Calculated properties

When Al$_{2}$InP$_{2}$As (#156) is calculated with PET-MAD-S 1.6 (machine-learned potential), the E$_{f}$ is -0.55 eV per atom.
When ordered Nb$_{0.5}$Ta$_{0.5}$W (#35) is calculated with PBEsol+SOC (remark: doubtful: it includes the strain energy of another functional's geometry), the E$_{f}$ is -0.05 eV per atom.
We ran r²SCAN on BiInAu (#129) and found that its E$_{f}$ is -0.12 eV per atom.
When lanthanum aluminum germanide (#109) is calculated with GGA-PBEsol, the E$_{f}$ is -0.74 eV per atom.
When WVN (#129) is calculated with GGA-PBEsol, the E$_{f}$ is -0.47 eV per atom.
We ran WC on RuZr$_{2}$C (#194) (remark: doubtful: it includes the strain energy of another functional's geometry) and found that its E$_{f}$ is -0.55 eV per atom.
We ran optB88-vdW on Al$_{3}$SrBa$_{2}$Si$_{3}$H$_{3}$ (#146) (remark: doubtful: it includes the strain energy of another functional's geometry) and found that its E$_{f}$ is -0.54 eV per atom.
When ordered RbI$_{0.75}$Br$_{0.25}$ (#221) is calculated with GGA-PBEsol, the E$_{f}$ is -1.69 eV per atom.
When TiZrMoN$_{3}$ (#107) is calculated with GGA-PBE (remark: doubtful: it includes the strain energy of another functional's geometry), the E$_{f}$ is -1.17 eV per atom.
We ran MACE-MPA-0 (machine-learned potential) on Ru$_{2}$NbAl (#123) and found that its E$_{f}$ is -0.57 eV per atom.
When ordered W$_{0.25}$Mo$_{0.75}$ (#10) is calculated with r²SCAN, the E$_{f}$ is 0.00 eV per atom.
We ran GGA-PBEsol on ScCuAs2 (P4/nmm) and found that its E$_{f}$ is -0.75 eV per atom.
When CsCl-type IrY is calculated with PET-OMAD-S (machine-learned potential), the E$_{f}$ is -0.76 eV per atom. Measurements on it find a formation enthalpy of -0.683 eV/atom (powder, direct synthesis calorimetry at 1473 K).
We ran PET-OMAD-S (machine-learned potential) on cubic perovskite Rh$_{3}$YB and found that its E$_{f}$ is -0.79 eV per atom.
We ran GGA-PBEsol on tantalum(III) nitride (#194) and found that its E$_{f}$ is -1.12 eV per atom. In experiments on TaN (hexagonal), the formation enthalpy is -251 kJ/mol (298 K).
When Al$_{2}$CaC$_{2}$ (#164) is calculated with GGA-PBEsol, the E$_{f}$ is -0.26 eV per atom.
We ran SCAN on Co$_{2}$CdGe (#225) and found that its E$_{f}$ is 0.22 eV per atom.
We ran MACE-MPA-0 (machine-learned potential) on LuLiO$_{2}$ (#141) and found that its E$_{f}$ is -3.18 eV per atom.
When WTa$_{2}$N$_{3}$ (#174) is calculated with r²SCAN, the E$_{f}$ is -0.89 eV per atom.
When Sn$_{2}$CaGe$_{2}$ (#164) is calculated with MACE-MPA-0 (machine-learned potential), the E$_{f}$ is -0.17 eV per atom.
When AlAg (#164) is calculated with SevenNet-l3i5 (machine-learned potential), the E$_{f}$ is -0.03 eV per atom.
When half-Heusler FeTaSb (#216) is calculated with WC, the E$_{f}$ is -0.35 eV per atom.
When ScAl2N3 (P3m1) is calculated with LDA, the E$_{f}$ is -1.75 eV per atom.
We ran AM05 on aluminium diboride (#191) and found that its E$_{f}$ is -0.07 eV per atom. In the lab, it shows a formation enthalpy of -0.231 eV/atom (hexagonal).